At the GGA-PBE level, Al₂In₂YN₅ (space group Cm) shows a mean distance from the In site to its 6 nearest neighbours of 2.572 Å.
According to GGA-PBEsol, CoFe₃ (space group Pm3̄m) (same cell size and shape as Fe₃Pt) has a density of states within about 0.2 eV of the Fermi level of 1.331 states/eV per atom, a mean Fermi velocity of 2.460 10⁵ m/s, a spin polarisation near the Fermi level of -74.04 %, a largest spin moment on one atom of 2.641 μB and a Drude plasma energy (mean over directions) of 5.606 eV.
According to MACE-MPA-0 (machine-learned potential), Co₅Rh₂Ru₂Ta₃ (space group Pmm2) ((001) plane strained biaxially by +3%) has an energy relative to the unstrained cell of 20.79 meV/atom and a mean in-plane stress, positive in tension of 7.377 GPa.
According to GGA-PBEsol, Li2CoMn3O8 (space group R3m) has a largest spin moment on one atom of 2.376 μB.
According to GGA-PBE, ZrTa₂HfSi₄ (space group Pmm2) has an energy of formation of -0.33 eV/atom.
At the HSE06 hybrid DFT level, TiZrSr₂O₆ (space group Pmm2) shows a calculated band gap of 3.90 eV.
According to PBEsol+D3(BJ), orthorhombic SiP2 (space group Pbam) has a calculated smallest direct gap of 0.965 eV. Measurements on it find an optical gap of 1.89 eV (300 K, optical absorption).
At the GGA-PBE level, a sheet of HfZrS2Se2 shows an ionization energy of 5.88 eV.